First-principles data

Q: What does GW (G0W0 from HSE06) give for Sr2CdO3 (P-3m1)?
A: The calculated bandgap is 4.49 eV.

Q: What does HSE give for Na10Ni7Al12O36 (C2/m)?
A: The calculated bandgap is 3.20 eV.

Task: estimate the r2SCAN+U result for Ni2SnO4 (Cmmm).
Answer: calculated bandgap 3.07 eV

Task: estimate the HSE result for Ag4TeO5 (C2/c).
Answer: calculated bandgap 1.00 eV

When GdBiO3 (fluorite-type cubic, Fm-3m) is measured, the band gap is 2.25 eV (powder, UV-Vis diffuse reflectance).
Task: estimate the r²SCAN result for GdBiO3 (P31m).
Answer: calculated bandgap 3.32 eV

When Bi2S3 (Pnma) is measured, the band gap is 1.3 eV (orthorhombic).
Q: What does r2SCAN+rVV10 give for orthorhombic Bi2S3?
A: The calculated bandgap is 1.62 eV.

Task: estimate the HSE result for K3Mn5Al2TiO16 (P1).
Answer: calculated bandgap 2.38 eV

Q: What does r2SCAN+rVV10 give for AgZn2GaS4 (Pmn21)?
A: The calculated bandgap is 2.18 eV.

Q: What does r²SCAN give for CoAlCrBSe6 (R3)?
A: The calculated bandgap is 0.00 eV.

Q: What does HSE give for Ca4VO5 (R-3m)?
A: The calculated bandgap is 2.62 eV.

Q: What does HSE give for KFeO2 (R3)?
A: The calculated bandgap is 3.61 eV.

Q: What does HSE06 with spin-orbit coupling give for Zr3Pt4Sb4 (I-42m)?
A: The calculated bandgap is 1.31 eV.